Benchmark for borcarite Ca4Mg[B4O6(OH)6](CO3)2

### Density
| source | value | notes |
|---|---|---|
| r2SCAN+rVV10 | 2.82 g/cm³ | calculated |
| experiment | 2.77 g/cm³ | borcarite |
| experiment | 2.79 g/cm³ | borcarite, calculated from cell, X-ray |

### Volume
| source | value | notes |
|---|---|---|
| r2SCAN+rVV10 | 9.18 Å³/atom | calculated |
| experiment | 9.28 Å³/atom | diffraction |